When ZrGeO4 (P-4m2) is calculated with MACE-MPA-0 (machine-learned potential), the V/N is 11.0 Å3/atom. Experimentally, ZrGeO4 (I41/a) has a volume of 10.41 Å³/atom (diffraction).